{"compound": "CoOPdS", "space_group": "#160", "system": "-1.2% [0001] uniaxial strain", "method": "PBEsol", "mean transverse strain [%]": 0.519}
{"compound": "tetragonal hafnia", "system": "-1% [001] uniaxial strain", "lab value": "unstrained HfO2 (P21/c): highest zone-centre phonon 773 cm⁻¹ (Raman scattering)", "method": "PET-OMAD-S (machine-learned potential)", "remark": "without LO-TO splitting", "top optical phonon [cm-1]": 656}
{"compound": "HfPt5", "space_group": "F-43m", "method": "SevenNet-0 (machine-learned potential)", "remark": "without LO-TO splitting", "top optical phonon [cm-1]": 262}
{"compound": "CoCu3Ni2", "space_group": "#8", "method": "LDA", "net moment [μB/atom]": 0.36}